crystal  space group  system  functional  remark  result  measured
(10-10)-oriented Hf3Ir2RhAl3 surface  P-62m  6.2 Å film  r²SCAN  -  work function 3.8 eV  -
(100)-oriented rubidium difluoroiodate surface  Pca2_1  12.7 Å film  GAM  -  ionization energy 6.1 eV  -
ordered AuBr0.5I0.5  P4_2cm  -  PET-OMat-S+D3(BJ) (machine-learned potential)  without LO-TO splitting  highest zone-center phonon 221 cm⁻¹  -
VMo2TaS8  Pmm2  Nb-for-Mo substitution (site 2 of 2), 1 in 4  r²SCAN  doubtful: it includes the strain energy of another functional's geometry  substitution energy -0.6 eV  -
(100)-oriented Y2Sb surface  P4/nmm  4.4 Å film  r²SCAN  -  work function 3.3 eV  -
ordered Hf0.6Zr0.4Se2  C2/m  two-dimensional crystal, 2 layers  r2SCAN+D3(BJ)-ATM  -  theoretical smallest direct gap 0.788 eV  -
MnFe3Ni  Fmm2  -  MVS  -  magnetic moment 2.4 μB per atom  -
(100)-oriented CaY3Zr2N6 surface  C2/m  21.3 Å film  optB88-vdW  doubtful: it includes the strain energy of another functional's geometry  surface energy 1.5 J/m²  -
Na4FeO3  Cc  neutral O vacancy (site 1 of 3), 32-atom cell  GGA-PBEsol  doubtful: the moment doesn't fit the electron count, so bands are partly filled on this k-mesh  net spin moment of the cell 15.25 μB; largest spin moment on one atom 3.144 μB  -
(110)-oriented K2NiO2 surface  I4/mmm  11.1 Å film  LDA+U  -  largest spin moment on one atom 1.368 μB  -
WIr  -  slab model of the (110) surface, about 8 Å thick  DFT-LDA  -  density of states within about 0.2 eV of the Fermi level 0.873 states/eV per atom  -
Pt3Al  I4/mcm  Mg substituting for Al, 1 in 8  PET-OMat-S (machine-learned potential)  -  substitution energy 0.5 eV  -
Ca2Mg10Al3Ga  C2  -  GGA-PBEsol  -  formation energy -0.1 eV per atom  -
Ba8Pt2Pd3  C2/m  neutral Pt-on-Pd antisite (site 2 of 2), 26-atom cell  optB88-vdW  -  density of states within about 0.4 eV of the Fermi level 0.516 states/eV per atom  -
Mg2Zn2S3Se  P4/mmm  -  GGA-PBEsol  -  bulk modulus 84 GPa  -
Hf2TiN2  C2/m  -  PET-MAD-S 1.6 (machine-learned potential)  -  elastic Debye temperature 466.3 K  -
LaPdIn2  Cmcm  -  r²SCAN  -  density of states within about 0.2 eV of the Fermi level 0.691 states/eV per atom  -
(100)-oriented Mg2Ru2Sn surface  P4/mbm  13.2 Å film  r²SCAN  -  work function 3.9 eV  -
B2 IrAl  Pm-3m  Sc substituting for Ir, 12.5% Sc  r2SCAN+rVV10  -  density of states within about 0.4 eV of the Fermi level 0.401 states/eV per atom  -
(100)-oriented Cs2RbMnO4 surface  Imm2  12.5 Å film  HSE  -  magnetic moment 0.2 μB per atom  -
(0001)-oriented EuCd2Sb2 surface  P-3m1  14.9 Å film  PET-OMat-S (machine-learned potential)  -  surface energy 0.3 J/m²  -
Ca3Mn2O7  Cmc2_1  Al-for-Mn substitution, 25% Al  TASK  not the ground state  net spin moment of the cell 8 μB; largest spin moment on one atom 2.993 μB  -
Ag2CuAl4  Imm2  (010) surface, 9.6 Å film  GGA-PBEsol  doubtful: the cell's symmetry or starting geometry may have kept it from a lower structure  surface energy 1.2 J/m²  -
MgHg4STe4  I-4m2  (100) surface, 9.1 Å film  N12-SX  -  theoretical smallest direct gap 1.259 eV  -
delafossite silver aluminate  R-3m  -  HISS  -  theoretical widest gap near the Fermi level 3.673 eV; theoretical gap between filled and empty levels 3.673 eV  band gap 3.2 eV (3-layer polytype, powder, diffuse reflectance)
CoRhTe2Br2  Pm  -  HISS  -  theoretical band gap 1.7 eV  -
Ta2NbW3Al2  C2  -  PET-OMAD-S (machine-learned potential)  -  volume 16 Å³ per atom  -
ZrNb2N3  R32  neutral Nb vacancy (site 2 of 2), 48-atom cell, from the pure elements  GGA-PBEsol  -  formation energy 1.4 eV  -
(11-20)-oriented Ir3Co4 surface  R3m  5.2 Å film  GGA-PBEsol  -  magnetic moment 1.0 μB per atom  -
Cu3Au-type NbIr3  -  -  BEEF-vdW  -  volume 15 Å³ per atom  volume 14.72 Å³/atom (diffraction)
CoNi5S8  I-4m2  neutral Ni vacancy (4-fold site), 28-atom cell  HSE  -  density of states within about 0.4 eV of the Fermi level 0.302 states/eV per atom  -
(0001)-oriented Au2Ga2Sb surface  P6_3/mmc  12.8 Å film  r²SCAN  -  density of states within about 0.2 eV of the Fermi level 0.315 states/eV per atom  -